Calculated properties

MACE-MPA-0 (machine-learned potential) predicts that tetragonal CuSmYO₄ in I4mm has an elastic constant C44 of 27.63 GPa, a Poisson's ratio (Hill average) of 0.328, a longitudinal speed of sound in a polycrystal of 5.759 km/s, a transverse speed of sound in a polycrystal of 2.912 km/s and an elastic Debye temperature of 412.7 K.
PET-OMat-S (machine-learned potential) predicts that tetragonal PdLaSb₂ in P4/nmm has an elastic constant C44 of 20.54 GPa, a Poisson's ratio (Hill average) of 0.322, a longitudinal speed of sound in a polycrystal of 3.483 km/s, a transverse speed of sound in a polycrystal of 1.784 km/s and an elastic Debye temperature of 200.9 K.
PET-OMat-S (machine-learned potential) gives rhombohedral FeRuBi₂O₆ in R3 an elastic constant C44 of 36.97 GPa, a Poisson's ratio (Hill average) of 0.355, a longitudinal speed of sound in a polycrystal of 4.185 km/s, a transverse speed of sound in a polycrystal of 1.983 km/s and an elastic Debye temperature of 280.9 K.
PET-OMat-S (machine-learned potential) gives trigonal AlGa₂P₂As in P3m1 an elastic constant C44 of 39.89 GPa, a Poisson's ratio (Hill average) of 0.240, a Vickers hardness (empirical estimate) of 6.806 GPa, a longitudinal speed of sound in a polycrystal of 5.845 km/s, a transverse speed of sound in a polycrystal of 3.419 km/s and an elastic Debye temperature of 404.3 K.
MACE-MPA-0 (machine-learned potential) predicts that KLaSn2O6 in P4/mmm has an elastic constant C44 of 72.86 GPa, a Poisson's ratio (Hill average) of 0.266, a longitudinal speed of sound in a polycrystal of 6.464 km/s, a transverse speed of sound in a polycrystal of 3.652 km/s and an elastic Debye temperature of 504.0 K.
MACE-MPA-0 (machine-learned potential) predicts that MgSnN2 in R3m has an elastic constant C44 of 46.56 GPa.
SevenNet-l3i5 (machine-learned potential) gives tetragonal MgHg₄SeTe₄ in I4̄ an elastic constant C44 of 17.83 GPa, a Poisson's ratio (Hill average) of 0.348, a longitudinal speed of sound in a polycrystal of 2.792 km/s, a transverse speed of sound in a polycrystal of 1.349 km/s and an elastic Debye temperature of 137.7 K.
DFT (PBE) predicts that face-centered cubic Ru has an elastic constant C44 of 248.4 GPa, a Poisson's ratio (Hill average) of 0.246, a longitudinal speed of sound in a polycrystal of 6.797 km/s, a transverse speed of sound in a polycrystal of 3.944 km/s and an elastic Debye temperature of 541.2 K. Measurements on Ru (A3, P63/mmc) find a Debye temperature of 580 K. Measurements on Ru (hcp, P63/mmc) find a Poisson's ratio of 0.25 (298 K, annealed), a longitudinal speed of sound of 6530 m/s, or 6.53 km/s (293 K) and a transverse speed of sound of 3740 m/s.
MEAM (force field) gives MnFeCo3Ni3 in P-4m2 an elastic constant C44 of 93.47 GPa, a Poisson's ratio (Hill average) of 0.326, a longitudinal speed of sound in a polycrystal of 5.902 km/s, a transverse speed of sound in a polycrystal of 3.002 km/s and an elastic Debye temperature of 446.5 K.
SevenNet-l3i5 (machine-learned potential) gives trigonal Al₃As₂Sb in P3m1 an elastic constant C44 of 24.17 GPa, a Poisson's ratio (Hill average) of 0.301, a Vickers hardness (empirical estimate) of 4.026 GPa, a longitudinal speed of sound in a polycrystal of 4.986 km/s, a transverse speed of sound in a polycrystal of 2.660 km/s and an elastic Debye temperature of 299.1 K.
SevenNet-0 (machine-learned potential) predicts that trigonal AlBNP in P3m1 (on the lattice of AlBNAs) has an elastic constant C44 of 39.85 GPa, a Poisson's ratio (Hill average) of 0.297, a longitudinal speed of sound in a polycrystal of 7.607 km/s, a transverse speed of sound in a polycrystal of 4.087 km/s and an elastic Debye temperature of 583.7 K.
DFT (PBEsol) predicts that Ir has an elastic constant C44 of 282.4 GPa, a Poisson's ratio (Hill average) of 0.243, a longitudinal speed of sound in a polycrystal of 5.614 km/s, a transverse speed of sound in a polycrystal of 3.271 km/s and an elastic Debye temperature of 447.3 K. As measured, it has a C44 of 256 GPa (fcc, 298 K), a Poisson's ratio of 0.26 (fcc, 293 K), a longitudinal speed of sound of 5380 m/s, or 5.38 km/s (fcc, 293 K), a transverse speed of sound of 3.14 km/s (cubic, 0 K) and a Debye temperature of 425 K (fcc, 0 K).
SevenNet-l3i5 (machine-learned potential) predicts that Sr2ZrNbO6 in P4/mmm has an elastic constant C44 of 48.07 GPa.
PET-OMAD-S (machine-learned potential) gives tetragonal Ga₆Sb₅Bi in P4̄m2 an elastic constant C44 of 32.53 GPa.
PET-MAD-S 1.6 (machine-learned potential) gives ScGaN2 in P3m1 (on the lattice of InGaN2) an elastic constant C44 of 50.35 GPa, a Poisson's ratio (Hill average) of 0.293, a longitudinal speed of sound in a polycrystal of 6.948 km/s, a transverse speed of sound in a polycrystal of 3.762 km/s and an elastic Debye temperature of 525.6 K.
SevenNet-l3i5 (machine-learned potential) gives tetragonal CuPtHf₂ in P4/mmm an elastic constant C44 of 46.43 GPa, a Poisson's ratio (Hill average) of 0.403, a longitudinal speed of sound in a polycrystal of 3.656 km/s, a transverse speed of sound in a polycrystal of 1.475 km/s and an elastic Debye temperature of 190.6 K.
PET-OMAD-S (machine-learned potential) predicts that trigonal Al₃PAs₂ in P3m1 (on the lattice of Ga3PAs2) has an elastic constant C44 of 32.33 GPa, a Poisson's ratio (Hill average) of 0.290, a longitudinal speed of sound in a polycrystal of 6.153 km/s, a transverse speed of sound in a polycrystal of 3.349 km/s and an elastic Debye temperature of 398.1 K.
DFT-LDA gives tetragonal Hg₃S₂Se in I4̄m2 (remark: doubtful) an elastic constant C44 of 22.08 GPa, a Poisson's ratio (Hill average) of 0.394, a longitudinal speed of sound in a polycrystal of 3.229 km/s, a transverse speed of sound in a polycrystal of 1.351 km/s and an elastic Debye temperature of 153.7 K.
MACE-MPA-0+D3(BJ) (machine-learned potential) predicts that trigonal ordered In₀.₇₅Ga₀.₂₅S in P3m1 has an elastic constant C44 of 14.16 GPa and a Poisson's ratio (Hill average) of 0.228.
PET-OMAD-S+D3(BJ) (machine-learned potential) predicts that trigonal Sn₃TiS₄Se₄ in P3m1 has an elastic constant C44 of 14.72 GPa.
rSCAN gives W an elastic constant C44 of 143.1 GPa, a Poisson's ratio (Hill average) of 0.294, a longitudinal speed of sound in a polycrystal of 5.260 km/s, a transverse speed of sound in a polycrystal of 2.840 km/s and an elastic Debye temperature of 376.8 K. Experimentally, it has a C44 of 157 GPa (single crystal, 298 K), a Poisson's ratio of 0.28 (bcc), a longitudinal speed of sound of 5220 m/s (298 K, annealed), a transverse speed of sound of 2.86 km/s (298 K) and a Debye temperature of 310 K (bcc, 298 K).
PET-OMat-S (machine-learned potential) gives Zn5S3Te2 in I-4m2 an elastic constant C44 of 35.51 GPa, a Poisson's ratio (Hill average) of 0.292, a longitudinal speed of sound in a polycrystal of 4.405 km/s, a transverse speed of sound in a polycrystal of 2.388 km/s and an elastic Debye temperature of 276.3 K.
PET-OMat-S (machine-learned potential) gives tetragonal RuNi in P4/mmm (on the lattice of NiFe) an elastic constant C44 of 247.8 GPa, a Poisson's ratio (Hill average) of 0.324, a longitudinal speed of sound in a polycrystal of 7.237 km/s, a transverse speed of sound in a polycrystal of 3.695 km/s and an elastic Debye temperature of 551.0 K.
MACE-MPA-0 (machine-learned potential) gives rhombohedral Sc₂SrB₂O₇ in R32 an elastic constant C44 of 9.13 GPa, a Poisson's ratio (Hill average) of 0.373, a longitudinal speed of sound in a polycrystal of 6.146 km/s, a transverse speed of sound in a polycrystal of 2.762 km/s and an elastic Debye temperature of 360.8 K.